Computed values

Q: What does r²SCAN+U give for monoclinic Sr$_2$Ti$_2$O$_5$ (space group C2/m)?
A: The total magnetic moment per atom is 0.00 Bohr magnetons per atom.

Q: What does r²SCAN give for tetragonal Sc$_3$CoCu$_2$ (space group P4/mmm)?
A: The total magnetic moment per atom is 0.00 Bohr magnetons per atom.

Q: What does r²SCAN+rVV10 give for trigonal RbCaPuCl$_6$ (space group P$\bar{3}$1c)?
A: The total magnetic moment per atom is 0.56 Bohr magnetons per atom.

Task: estimate the r²SCAN result for monoclinic RbUPuO$_6$ (space group C2/m).
Answer: total magnetic moment per atom 0.33 Bohr magnetons per atom

Q: What does r²SCAN give for tetragonal ScVGe (space group I4/mmm)?
A: The total magnetic moment per atom is 0.00 Bohr magnetons per atom.

Task: estimate the r²SCAN result for tetragonal CrNi$_9$Ge$_2$ (space group P4/mmm).
Answer: total magnetic moment per atom 0.16 Bohr magnetons per atom

Q: What does r²SCAN+rVV10 give for monoclinic K$_3$YNp$_2$Te$_6$ (space group C2/m)?
A: The total magnetic moment per atom is 0.00 Bohr magnetons per atom.

Task: estimate the r²SCAN+rVV10 result for trigonal MnS$_2$ (manganese disulphide) (space group P$\bar{3}$m1).
Answer: total magnetic moment per atom 0.00 Bohr magnetons per atom

Q: What does r²SCAN give for cubic Ti$_6$IrSn (space group Pm$\bar{3}$)?
A: The total magnetic moment per atom is 0.00 Bohr magnetons per atom.

Task: estimate the r²SCAN+U result for trigonal Ac$_3$Be$_2$CrO$_8$ (space group P$\bar{3}$m1).
Answer: total magnetic moment per atom 0.00 Bohr magnetons per atom

Q: What does r²SCAN give for orthorhombic LiAc$_4$PtO$_8$ (space group Cmmm)?
A: The total magnetic moment per atom is 0.00 Bohr magnetons per atom.

Task: estimate the r²SCAN result for orthorhombic Na$_2$Ba$_4$Tc$_2$O$_{11}$ (space group Amm2).
Answer: total magnetic moment per atom 0.11 Bohr magnetons per atom

Q: What does r²SCAN+rVV10 give for monoclinic PuBrF$_6$ (space group C2/m)?
A: The total magnetic moment per atom is 0.00 Bohr magnetons per atom.

Task: estimate the r²SCAN+rVV10 result for trigonal Nb$_5$S$_8$ (space group P312).
Answer: total magnetic moment per atom 0.03 Bohr magnetons per atom

Q: What does r²SCAN give for rhombohedral Li$_4$Np$_3$TiS$_8$ (space group R$\bar{3}$m)?
A: The total magnetic moment per atom is 0.81 Bohr magnetons per atom.

Task: estimate the r²SCAN+U result for tetragonal Sr$_2$Co$_2$O$_5$ (space group P4/mmm).
Answer: total magnetic moment per atom 0.00 Bohr magnetons per atom

Q: What does r²SCAN+U+rVV10 give for triclinic RbSn$_2$VF$_8$ (space group P$\bar{1}$)?
A: The total magnetic moment per atom is 0.17 Bohr magnetons per atom.

Task: estimate the r²SCAN result for tetragonal Fe$_2$CuGa (space group I4/mmm).
Answer: total magnetic moment per atom 1.27 Bohr magnetons per atom
Experiment gives Fe2CuGa (F-43m) a saturation moment per atom of 0.9 μB (polycrystal, 5 K, SQUID magnetometry at 5 T).

Task: estimate the r²SCAN result for ZrNi8Zn3 (space group P3m1).
Answer: total magnetic moment per atom 0.16 Bohr magnetons per atom

Task: estimate the r²SCAN result for orthorhombic V$_{12}$CrGe$_3$ (space group Pmmm).
Answer: total magnetic moment per atom 0.07 Bohr magnetons per atom

Q: What does r²SCAN give for tetragonal Ni$_2$PtCu$_5$ (space group I4/mmm)?
A: The total magnetic moment per atom is 0.06 Bohr magnetons per atom.

Q: What does r²SCAN give for monoclinic Ta$_2$NbSe$_4$ (space group C2/m)?
A: The total magnetic moment per atom is 0.00 Bohr magnetons per atom.

Q: What does r²SCAN give for trigonal GdCrPoO$_6$ (space group P$\bar{3}$1c)?
A: The total magnetic moment per atom is 0.00 Bohr magnetons per atom.

Task: estimate the r²SCAN result for tetragonal Ti$_2$Mn$_2$RhIrGa$_2$ (space group P$\bar{4}$m2).
Answer: total magnetic moment per atom 0.00 Bohr magnetons per atom